Simulation summary

formula, space group, case, functional, mean atomic volume [A^3/atom], expt.
Y₃GaSe₂, Immm, external pressure of 3 GPa, DFT (PBEsol), 22.7, -
NaAgMnH6, F-43m, -, DFT (PBEsol), 8.7, -
Fe₄Co₅, I4/mmm, -, GAM, 11.7, -
TaCoIr, Cmmm, -, DFT (PBEsol), 13.7, -
V₂RhNi₈, C2/m, -, DFT (r2SCAN), 11.1, -
RhCo6Pt, P4/mmm, -1.5% biaxial strain in the (100) plane, MACE-MPA-0 (machine-learned potential), 11.9, -
Sn₂Ge₂SeTe₃, Cm, -, PET-OMAD-S (machine-learned potential), 27.5, -
Hf₂RuGe₂, P4/mbm, -, HSE12, 16.9, -
YPb₂, I4₁/amd, -, r2SCAN+SOC, 31.0, YPb2 (Cmcm): volume = 27.77 Å³/atom (diffraction)
Cu₂ZnSiSSe₃, Cm, -, DFT (r2SCAN), 20.3, -
SrAg₂Si₂, I4/mmm, (001) in-plane biaxial strain of -2%, DFT (r2SCAN), 19.7, unstrained SrAg2Si2 (I4/mmm): volume = 20.11 Å³/atom (diffraction)
AsSe₂, C2/m, -, rev-vdW-DF2, 25.4, -